orthorhombic CdBiO2I (space group Amm2) / an optimally tuned hybrid (PBE-based) / optimally tuned α_SR: 37.3 % / second central moment of the Wannier function used in the tuning procedure: 2.78 Å²
tetragonal Mn2CaSi2 (space group I4/mmm) / r²SCAN / ΔE_f: -0.49 eV/atom
trigonal CrLaTeO6 (space group P312) / r²SCAN+U / net magnetization: 0.00 μ_B/atom
rhombohedral InScSe3 (space group R3m) / r²SCAN+rVV10 / cell volume per atom: 26.4 A^3/atom
trigonal Ca3OC2N4 (space group P-3m1) / r²SCAN (remark: without LO-TO splitting) / highest phonon wavenumber at q = 0 (without LO–TO splitting): 2243 cm⁻¹
perovskite ZrBaS3 (space group Pnma) / PBE / ΔE_f: -1.86 eV/atom
La2Al2Si3 (space group R-3m) / r²SCAN / ΔE_f: -0.51 eV/atom
orthorhombic Ta2CdO6 (space group Cmc21) / r²SCAN / crystal density: 8.45 g cm⁻³ / E_coh: 6.51 eV/atom
monoclinic Au2AgCs3Sb2 (space group C2/m) / HSE06 / calculated minimum direct band gap: 1.79 eV / crystal density: 6.16 g cm⁻³ / energy relative to the most stable decomposition products: -23 meV atom⁻¹
CsMnBr3 (space group Pm-3m) / r²SCAN+U / cell volume per atom: 31.9 A^3/atom; vs experiment: CsMnBr3 (P63/mmc): volume = 32.76 Å³/atom (diffraction)
SrReF6 (space group Fm-3m) / r²SCAN / calculated VBM–CBM gap: 2.62 eV
tetragonal BeFeRbAs2 (space group P42/mmc) / r²SCAN linear response, mean field / mean-field Néel temperature T_N from linear-response theory: 1411 K
Ca3PN (space group Pnma) / PBE / crystal density: 2.60 g cm⁻³ / energy relative to the most stable decomposition products: -94 meV atom⁻¹ / E_coh: 3.96 eV/atom
LiCrO2 (space group Cmc21) / r²SCAN / net magnetization: 0.00 μ_B/atom
matlockite-type CaHBr / PBE / cell volume per atom: 22.2 A^3/atom; vs experiment: volume = 19.62 Å³/atom (diffraction)
LaMgSnI (space group P-3m1) / PBE / cell volume per atom: 37.6 A^3/atom
monoclinic MnCa3SrO5 (space group P21/m) / r²SCAN+U / maximum local magnetic moment: 4.29 μB / magnetization: 0.00 T / E(lowest non-FM order) − E(FM): -6 meV per magnetic atom
tetragonal SnCs (space group I41/a) / HSE06 / calculated VBM–CBM gap: 1.14 eV
η-carbide Ni6Mo6C / r²SCAN / ΔE_f: -0.08 eV/atom
orthorhombic CrNa2Se2 (space group Cmc21) / PBE / ΔE_f: -0.73 eV/atom
BaPS3 (space group P21/c) / r²SCAN / crystal density: 3.32 g cm⁻³ / energy relative to the most stable decomposition products: -66 meV atom⁻¹ / E_coh: 4.25 eV/atom
sulvanite Cu3VS4 (space group P-43m) / PBE / net magnetization: 0.00 μ_B/atom
CdSb6S8I4 (space group P-1) / r²SCAN+rVV10 / cell volume per atom: 28.8 A^3/atom; vs experiment: volume = 28.40 Å³/atom (diffraction)
hexagonal Pt2Co3Y (space group P6/mmm) / r²SCAN / ΔE_f: -0.40 eV/atom
MnV2O6 (space group C2/m) / PBE / net magnetization: 0.00 μ_B/atom
tetragonal BeCuPt5 (space group P4/mmm) / r²SCAN / cell volume per atom: 14.2 A^3/atom
monoclinic VKO3 (space group C2/c) / r²SCAN / cell volume per atom: 15.0 A^3/atom; vs experiment: VKO3 (Pbcm): volume = 15.87 Å³/atom (diffraction)
orthorhombic SnGaPd4Ba2 (space group Pmm2) / PBEsol, at 300 K with vibrations / PBEsol volume at 300 K including vibrational effects: 24.27 A^3/atom
trigonal Th3Pb7Si6O25 (space group P3), start: r²SCAN / GW (G0W0 from r²SCAN) / calculated VBM–CBM gap: 4.52 eV
NaMnSe2 (space group P3m1) / r²SCAN+rVV10 / crystal density: 4.00 g cm⁻³ / energy relative to the most stable decomposition products: 199 meV atom⁻¹ / E_coh: 3.31 eV/atom / total density of states (TDOS) at E_F: 0.36 per eV per atom
La2Pt2Sn (space group P4/mbm) / PBE / crystal density: 10.44 g cm⁻³ / energy relative to the most stable decomposition products: 10 meV atom⁻¹ / E_coh: 5.64 eV/atom / total density of states (TDOS) at E_F: 0.50 per eV per atom
orthorhombic SbSeI (space group Pnma) / r²SCAN / ΔE_f: -0.35 eV/atom; vs experiment: formation enthalpy = -22.3 kcal/mol (vapour pressure measurement)